Computed values

Calculations on LaYSc2O6 (Pmn21) with GGA-PBE yield a cell volume per atom of 13.0 Å3/atom.

With GGA-PBE, we obtain for tetragonal ordered Na$_{0.8}$Li$_{0.2}$F (I4/mmm) a cell volume per atom of 12.2 Å3/atom.

Calculations on cubic Fr$_{2}$GeH$_{6}$ (Fm-3m) with r²SCANh yield a cell volume per atom of 18.8 Å3/atom.

With GGA-PBE, we obtain for monoclinic CuTaSr$_{3}$As$_{4}$ (C2) a cell volume per atom of 27.5 Å3/atom.

With r²SCAN, we obtain for CuMoO4-III (P-1) a cell volume per atom of 11.1 Å3/atom. When CuMoO4 (P-1) is measured, the volume is 11.13 Å³/atom (diffraction).

With HSE, we obtain for monoclinic ThAl$_{2}$CaO$_{6}$ (P2$_{1}$/m) a cell volume per atom of 10.5 Å3/atom.

Calculations on Sc2Os (I4/mmm) with r²SCAN yield a cell volume per atom of 20.2 Å3/atom.

With GGA-PBEsol, we obtain for orthorhombic Mo$_{2}$TiC$_{2}$ (Pnma) a cell volume per atom of 11.3 Å3/atom.

Calculations on rhombohedral NiTe (R-3m) with r²SCAN+rVV10 yield a cell volume per atom of 21.0 Å3/atom. In experiments on NiTe (P63/mmc), the volume is 18.45 Å³/atom (diffraction).

With r²SCAN, we obtain for monoclinic Tc$_{2}$ReO$_{6}$ (P2$_{1}$) a cell volume per atom of 10.5 Å3/atom.

Calculations on orthorhombic Cr$_{2}$SI$_{2}$ (Fddd) with r²SCAN+rVV10 yield a cell volume per atom of 29.5 Å3/atom.

With r²SCAN, we obtain for tetragonal Al$_{3}$Mo$_{2}$Ti$_{7}$ (I4/mmm) a cell volume per atom of 16.2 Å3/atom.

With GGA-PBE, we obtain for CsW2ReSe3 (P21/m) a cell volume per atom of 27.0 Å3/atom.

With GGA-PBE, we obtain for Mg3SeBr4 (I212121) a cell volume per atom of 39.8 Å3/atom.

Calculations on monoclinic TaB$_{3}$ (C2/m) with r²SCAN yield a cell volume per atom of 8.6 Å3/atom.

With r²SCAN+rVV10, we obtain for Li2EuBe2Ge2 (R-3m) a cell volume per atom of 17.0 Å3/atom.

With r²SCAN+rVV10, we obtain for orthorhombic TiNF (Pmmn) a cell volume per atom of 11.4 Å3/atom.

Calculations on C14 Be$_{2}$W with GGA-PBE yield a cell volume per atom of 10.5 Å3/atom.

Calculations on hexagonal ThEuF$_{6}$ (P-6m2) with r²SCAN yield a cell volume per atom of 13.7 Å3/atom.

Calculations on tetragonal In$_{3}$Zn$_{2}$Cu$_{3}$S$_{8}$ (P-4) with r²SCAN yield a cell volume per atom of 20.8 Å3/atom.

With r²SCAN, we obtain for Mn4Al (P41212) a cell volume per atom of 13.7 Å3/atom.

With r²SCAN, we obtain for NaRh3B2 (P6/mmm) a cell volume per atom of 12.7 Å3/atom.

With GGA-PBE, we obtain for Ca2Cd3Pb (P63/mmc) a cell volume per atom of 27.5 Å3/atom.

With r²SCAN+U, we obtain for rhombohedral CrO$_{2}$H (R3m) a cell volume per atom of 8.7 Å3/atom. Measurements on it find a volume of 8.56 Å³/atom (300 K, diffraction).